Simulation summary

Formula & Space group & Case & Theory & Remark & Result & measured \\
\hline
RhCo₃ & P6̄m2 & palladium incorporated on the rhodium sublattice (PdRh), 25% Pd & DFT-PBEsol & - & a-axis lattice constant 2.555 Å; c-axis lattice parameter 8.086 Å; mean dopant–neighbour distance over the 12 closest atoms 2.573 Å; change in cell volume per atom 0.379 % & - \\
AlInGa₂O₆ & R3 & mercury incorporated on the aluminum sublattice (HgAl), 1 in 4 & DFT-PBE & doubtful: it includes the strain energy of another functional's geometry & substitution energy 9.0 eV & - \\
CaH₄CdO₄ & - & neutral hydrogen vacancy defect (VH) (site 1 of 2) in a sheet, 20-atom cell, from the pure elements & DFT-PBE & - & defect formation enthalpy ΔH_f 2.9 eV & - \\
Pb₃S₂Se & P3̄m1 & arsenic incorporated on the selenium sublattice (AsSe), 1 in 4 & DFT (LDA) & doubtful & c-axis lattice parameter 10.28 Å; change in cell volume per atom -1.293 % & - \\
WMoS2Se2 & P-6m2 & As substituting for S, under +1.5% of biaxial strain in the (0001) plane (on the ordered crystal's own axes), 12.5% As & PBE+D3(BJ) & - & a-axis lattice constant 3.262 Å; c-axis lattice parameter 12.21 Å; mean dopant–neighbour distance over the 3 closest atoms 2.542 Å; change in cell volume per atom -1.116 % & - \\
orthorhombic SiSe₂ & - & neutral oxygen interstitial (Oᵢ), 36-atom cell & HSE06@PBE & - & calculated width of the largest electronic gap close to E_F 2.581 eV; calculated ε(lowest unoccupied) − ε(highest occupied) 2.581 eV & undoped SiSe2 (phase not stated): band gap = 2.4 eV \\
SrHg & Pm3̄m & indium incorporated on the mercury sublattice (InHg), 1 in 16 & DFT-r2SCAN & - & DOS within ~0.4 eV of E_F 0.641 states/eV per atom & - \\
SnPtS2Se2 & Pm & sheet, 1 layer & rev-vdW-DF2 & doubtful & ionization energy 5.5 eV & - \\
CdPb & P6̄m2 & (112̄0) surface plane, 10.2 Å film & DFT-PBE & doubtful & DOS within ~0.2 eV of E_F 0.430 states/eV per atom & - \\
tetragonal WSi₂ & I4/mmm & neutral silicon vacancy defect (VSi), 27-atom cell, Si-rich & DFT-PBE & - & defect formation enthalpy ΔH_f 2.5 eV & - \\
Co₅Pd₂ & R3̄m & - & DFT-PBE & - & enthalpy of formation 0.1 eV per atom & - \\
Li₄ZrTiO₆ & C2 & - & rigid-ion Morse (force field) & - & average volume per atom 9 Å3/atom & - \\
antifluorite K₂PtBr₆ & - & (111) surface plane, 6.1 Å film & PW91 & doubtful: it includes the strain energy of another functional's geometry & γ_surf 0.1 J/m^2 & - \\
HfTiO₄ & P2₁ & (001) surface plane, 10.1 Å film & PBEsol+U & doubtful: it includes the strain energy of another functional's geometry & γ_surf 2.6 J/m^2 & - \\
WMoO₆ & Pmn2₁ & free-standing 2D crystal, 2 layers & DFT (LDA) & - & ionization energy 9.1 eV & - \\
Au₃Cd₂ & C2/m & (001) surface plane, 4.7 Å film & DFT-PBEsol & - & calculated band-gap energy 0.0 eV & - \\
Ni₇Ag & Fm3̄m & neutral silver antisite on the nickel site (AgNi) (next to 2 Ag and 10 Ni), 32-atom cell & DFT-PBEsol & - & DOS within ~0.4 eV of E_F 1.505 states/eV per atom; spin polarisation of the electronic states near the Fermi level -56.30 %; total magnetization of the cell 14.12 μ_B; maximum atom-resolved spin moment 0.590 μ_B & - \\
SrCaSi & Pnma & arsenic incorporated on the silicon sublattice (AsSi), 25% As & B3LYP & doubtful & total magnetization of the cell 0.167 μ_B; maximum atom-resolved spin moment 0.010 μ_B & - \\
LiInTe₂ & I4/mcm & - & DFT-PBEsol & - & average volume per atom 28 Å3/atom & - \\
CdPtF₆ & R3̄ & - & DFT-PBEsol & doubtful & a-axis lattice constant 5.168 Å & a = 5.118, c = 14.623 Å (diffraction) \\
PbGeSTe & R3m & bismuth incorporated on the lead sublattice (BiPb), 1 in 7 & DFT-PBEsol & - & calculated width of the largest electronic gap close to E_F 0.335 eV; calculated ε(lowest unoccupied) − ε(highest occupied) 0.000 eV & - \\
In₃Al₂GaN₆ & P31m & - & rSCAN & doubtful: it includes the strain energy of another functional's geometry & mixing energy relative to InGaN₂ and InAlN₂ in the P3m1 structure -1.623 meV atom⁻¹ & - \\
CdSnSi2O7 & C2 & - & DFT-r2SCAN & - & crystal density 5.032 g/cm^3; average distance from each atom to its closest neighbor 1.716 Å; a-axis lattice constant 6.790 Å; cell length b 8.519 Å; c-axis lattice parameter 4.663 Å; β angle of the conventional unit cell 102.3 deg & - \\
SnSiO₄ & C222₁ & - & SevenNet-l3i5+D3(BJ) (machine-learned potential) & - & lowest zone-center optical phonon frequency (negative if imaginary) 60.31 cm-1 & - \\
AlNbO4 & Cmc21 & - & DFT-r2SCAN & - & electron effective mass m* 2.40 mₑ & - \\
Ti₃Pb & - & (0001)-oriented film, about 10 Å thick, with In for the outermost Pb & WC & - & net spin moment 0.3 μ_B/atom & - \\
Cd₂ZnSTe₂ & Imm2 & - & PET-OMAD-S (machine-learned potential) & - & average volume per atom 29 Å3/atom & - \\
In₃Al₃P₂Sb₄ & P3m1 & arsenic incorporated on the phosphorus sublattice (AsP) (next to 4 In), 1 in 6 & DFT-PBE & - & a-axis lattice constant 4.387 Å; c-axis lattice parameter 21.62 Å; mean dopant–neighbour distance over the 4 closest atoms 2.702 Å; change in cell volume per atom 0.613 % & - \\
O3-LiCoO₂ & - & (112̄0) surface plane, 8.5 Å film & DFT-PBE & - & average distance from each atom to its closest neighbor 1.914 Å; slab thickness between the outermost nuclei 6.979 Å; shortest interatomic distance 1.866 Å & - \\
wurtzite AlP & P6₃mc & (101̄0) surface plane, 13.4 Å film & HSE06@PBE & - & calculated lowest direct band-gap energy E_dir 2.729 eV & bulk AlP (zincblende, F-43m): smallest direct gap = 3.63 eV (at zone centre, extrapolated to 0 K) \\
β-Sn & - & - & PET-OMAD-S (machine-learned potential) & - & average volume per atom 27 Å3/atom & volume = 27.06 Å³/atom (298 K, diffraction) \\
θ-TaN & P6̄m2 & (112̄0) surface plane, 7.3 Å film & DFT-PBEsol & - & work function Φ 4.5 eV & TaN (phase not stated): work function = 4.3 eV (film, approximate, gate metal) \\